Computed values

triclinic Ta$_{3}$V(PO$_{4}$)$_{6}$ (space group P1, #1)
functional: r2SCAN+U
magnetisation: 0.049 T

cubic Am$_{2}$Hf$_{2}$O$_{7}$ (space group Fd$\bar{3}$m, #227)
functional: r²SCAN
magnetisation: 0.93 T

tetragonal NaLi$_{2}$HfF$_{8}$ (space group I$\bar{4}$, #82)
functional: r²SCAN
magnetisation: 0.085 T
spin polarisation at Fermi level: -100 %

orthorhombic Fe$_{3}$Sn$_{2}$ (space group Pnma, #62)
functional: r²SCAN
magnetisation: 1.08 T
spin polarisation at Fermi level: -42 %
expt.: Fe3Sn2 (R-3m): net moment = 1.18 μB/atom (roughly, at 5 K)

YMnNi4 (space group F-43m)
functional: r²SCAN
magnetisation: 0.80 T
spin polarisation at Fermi level: -73 %

monoclinic ordered V$_{3}$W$_{1.5}$Mo$_{0.5}$ (space group P2$_{1}$/m, #11)
functional: r²SCAN
magnetisation: 0.11 T
spin polarisation at Fermi level: -24 %

CrUSe3 (space group Pnma)
functional: r²SCAN
magnetisation: 0.62 T
spin polarisation at Fermi level: 100 %

Cs2LaNpSe4 (space group P-3m1)
functional: r2SCAN+rVV10
magnetisation: 0.17 T

Ba5Ca3 (space group P4/mmm)
functional: r²SCAN
magnetisation: 0.008 T
spin polarisation at Fermi level: 4 %

tetragonal Sc$_{3}$Si (space group P4$_{2}$/n, #86)
functional: r²SCAN
magnetisation: 0.17 T
spin polarisation at Fermi level: 3 %

monoclinic KBa$_{2}$PuO$_{6}$ (space group P2$_{1}$/c, #14)
functional: r²SCAN
magnetisation: 0.066 T

MoMnIrSi (space group F-43m)
functional: r²SCAN
magnetisation: 0.45 T
spin polarisation at Fermi level: 75 %